First-principles data

crystal; symmetry; case; observed; theory; remark; highest optical phonon frequency at Γ [cm-1]
CuAl5; R-3c, rhombohedral; -; -; PET-OMat-S (machine-learned potential); without LO-TO splitting; 324
SnSiO3; R32; -; -; MACE-MPA-0 (machine-learned potential); without LO-TO splitting; 730
SnZn4S3Se2; R3m, rhombohedral; -; -; DFT-PBE; without LO-TO splitting; 320
GeSe; -; sheet, +1% biaxial strain in its plane; -; DFT-PBEsol; without LO-TO splitting; 241
NiSi2; Fm-3m; -2% uniaxial strain along [110]; -; GFN1-xTB (tight binding); without LO-TO splitting; 226
CdHgTe2; P-4m2; -; -; PET-OMat-S (machine-learned potential); without LO-TO splitting; 133
InAl3O6; R3, rhombohedral; -; -; MACE-MPA-0 (machine-learned potential); without LO-TO splitting; 692
Au4PbGeP4; Amm2; -; -; PET-OMat-S (machine-learned potential); without LO-TO splitting; 502
MoSSe; P-6m2, hexagonal; uniaxial strain ∥ [1-100]: -0.8%; MoSSe (Janus 2H-type monolayer, P3m1): highest zone-centre phonon = 441 cm⁻¹ (monolayer, 298 K, Raman); CHGNet 0.3.0+D3(BJ) (machine-learned potential); without LO-TO splitting; 413
BeCdSeS; Pmm2; -; -; SevenNet-l3i5 (machine-learned potential); without LO-TO splitting; 518
ZnTiCO; R3m, rhombohedral; -; -; DFT-PBE; without LO-TO splitting; 706
Sc2AlN3; P-3m1, trigonal; -; -; DFT-PBEsol; without LO-TO splitting; 698
TiMoCo6; P-6m2; -; -; MACE-MPA-0 (machine-learned potential); without LO-TO splitting; 248
IrAl2; P4/mmm; +1.5% uniaxial strain along [110]; -; DFT-PBEsol; without LO-TO splitting; 382
InGaAl2P4; P3m1, trigonal; -; -; MACE-MPA-0 (machine-learned potential); without LO-TO splitting; 436
CuMnSb; F-43m; -; -; PET-OMat-S (machine-learned potential); "not the ground state; without LO-TO splitting"; 188